DFT results

We ran HSE06 on MgPbSn₂Te₄ in P2/m and found that its calculated band gap is 0.26 eV.

When TiS (titanium monosulphide) in P-6m2 is calculated with GW (G₀W₀@PBE), the calculated band gap is 0.00 eV.

We ran HSE06 on orthorhombic yttrium monoaluminate (biaxial ε_∥ = +1%, (100) plane) and found that its calculated band gap is 7.27 eV.

When Y2Cu2Ge in Cmmm is calculated with BLYP, the calculated band gap is 0.00 eV.

When K₂PbSnGeSe₄ in Cm is calculated with CAM-B3LYP, the calculated band gap is 4.03 eV.

We ran HSE06+D3(BJ) on TiPt4S3Se7 in P3m1 (remark: doubtful) and found that its calculated band gap is 0.25 eV.

We ran r²SCAN on Mn₅Ni₆Si in Immm and found that its calculated band gap is 0.00 eV.

We ran PBEsol+SOC on Cs₂MoF₆ in P-3m1 and found that its calculated band gap is 0.00 eV.

When Pb₃STeSe in C2/m is calculated with HSE06, the calculated band gap is 0.88 eV.

We ran vdW-DF on CsBrCl2 in P63/mmc (+2% biaxial strain in the (0001) plane) and found that its calculated band gap is 2.22 eV.

We ran LDA (VWN) on WMo₅ in P-3m1 and found that its calculated band gap is 0.00 eV.

We ran GGA-PBEsol on Al₈N₇As in Fmm2 and found that its calculated band gap is 0.78 eV.

When HfFeSb in P63mc is calculated with HSE06, the calculated band gap is 0.00 eV.

When SrZnO₂ (strontium zincate) in P4/mmm is calculated with HSE06 (remark: doubtful), the calculated band gap is 0.59 eV. Experiment gives SrZnO2 (Pnma) a band gap of 3.95 eV (nanostructure, optical absorption edge).

We ran MS-PBEl on C₁₂H₈Br₂AuN₄ in P-1 (under 5 GPa) and found that its calculated band gap is 0.00 eV.

We ran MS0 on Sc₄PAsBi₂ in P2/m (46% unlike-species pairs, P2/m ordering) and found that its calculated band gap is 0.00 eV.

We ran GGA-PBEsol on La₄RhZn₃ in Pmm2 and found that its calculated band gap is 0.00 eV.

We ran AM05 on Fe₂TeSeS₂ in Pm (under 12 GPa) and found that its calculated band gap is 0.00 eV.

We ran HSE06 on SrPtAl₂ in P2₁/m (constrained to the SrFeAl₂ lattice) and found that its calculated band gap is 0.00 eV.

When Ti3Ta7 in C2/m is calculated with r²SCAN+rVV10, the calculated band gap is 0.00 eV.

We ran OFR2 on Sn₄SiGe₃ in Pmm2 and found that its calculated band gap is 0.00 eV.

We ran HSE06+D3 on C20H16Br2 in P-1 and found that its calculated band gap is 4.19 eV.

When Mg₆BiSbN in F-43m (biaxial ε_∥ = +3%, (001) plane) is calculated with r²SCAN, the calculated band gap is 0.00 eV.

When In4PAs2Sb in P-4m2 is calculated with HSE06, the calculated band gap is 0.34 eV.

When In₄GaN₅ in I4/m (under uniaxial strain of +1.6% in the [100] direction, other dimensions fixed) is calculated with HSE06, the calculated band gap is 1.09 eV. In the lab, Ga0.2In0.8N (alloy, P63mc) shows a band gap of 0.98 eV (film, 10 K, photoluminescence).

We ran HSE06+D3(BJ) on Mo₂Re₂S₅TeSe₂ in Pm and found that its calculated band gap is 0.00 eV.

When Pt₃Pd₂Cu in P-3m1 is calculated with r²SCAN, the calculated band gap is 0.00 eV.

We ran HSE06 on CoCr₂TiSe₆ in R3 (remark: doubtful: the run may have ended in a false, metastable or unconverged electronic or spin state) and found that its calculated band gap is 0.00 eV.

We ran optPBE-vdW on AuSbO₂ in P6₃/mmc and found that its calculated band gap is 0.00 eV.

When Ni₃AgCu₂Al₂ in R3m is calculated with HSE06, the calculated band gap is 0.00 eV.

We ran HSE12s on MgV₅O₁₂ in C2 (+2% uniaxial deformation along [100]) and found that its calculated band gap is 1.77 eV.

When K₄AuI₂Cl in Imma is calculated with GW (G₀W₀@r²SCAN), the calculated band gap is 5.41 eV.